Computed values

fcc Ag, uniaxial [110] strain of +2% by HSE12s -> computed band-gap energy 0.00 eV [observed: unstrained Ag (Fm-3m): band gap = 0 eV (a metal, no gap)]
YLu<sub>3</sub>Sb<sub>2</sub>Se<sub>2</sub> (space group Cm, #8) by DFT-HSE06 -> computed band-gap energy 0.00 eV